First-principles data

When Zr$_4$Al (I4/m) is calculated with EAM (force field), the wavenumber of the lowest-lying optical phonon at the Brillouin zone centre (negative if imaginary) is 101.1 cm⁻¹.

When rhombohedral BaTiO3 (R3m) (at 5 GPa) is calculated with r2SCAN meta-GGA, the lattice parameter a is 5.612 Å, the unit cell dimension c is 6.882 Å, the ρ is 6.188 g/cm3, the mean nearest-neighbour (NN) spacing is 2.085 Å, the min. Ti–1NN distance is 1.913 Å and the relative volume variation is -3.687 %. When BaTiO3 (R3m) at ambient pressure is measured, a = 5.654, c = 6.953 Å (diffraction). When BaTiO3 (perovskite, P4mm) at ambient pressure is measured, the density is 6 g/cm³ (approximate).

We ran HSE06 hybrid DFT on NaLi$_2$O$_9$ (Imm2) and found that its volume is 10.6 Å3/atom.

We ran r2SCAN+rVV10 on SnSi$_3$ (Imm2) and found that its volume is 23.2 Å3/atom.

When Ga2BiSb (P-4m2) is calculated with DFT (PBEsol), the volume is 30.1 Å3/atom.

When SiGe3O8 (P-4) (+2.4% biaxial strain in the (001) plane, other dimensions held) is calculated with r2SCAN meta-GGA, the calculated minimum direct band gap is 4.907 eV.

When Heusler MnPd$_2$Ge is calculated with HSE06 hybrid DFT, the near-Fermi-level density of states (DOS, window half-width ≈ 0.2 eV) is 0.330 states/eV per atom, the spin polarization near the Fermi level is -4.16 % and the maximum spin magnetic moment on a single atom is 4.426 μ_B.

We ran HSE06 hybrid DFT on ZnTe (P6422) (+2.4% biaxial strain in the (11-20) plane, other dimensions held) and found that its wavenumber of the lowest-lying optical phonon at the Brillouin zone centre (negative if imaginary) is 50.30 cm⁻¹.